{"formula": "VW3S7Te", "sg": "P3m1", "xc": "HSE06+D3(BJ)", "volume [Å³/atom]": 17.4}
{"formula": "Mg2Pb", "sg": "Fm-3m", "xc": "vdW-DF-cx", "volume [Å³/atom]": 27.3, "experiment": "volume 26.38 Å³/atom (293 K, diffraction)"}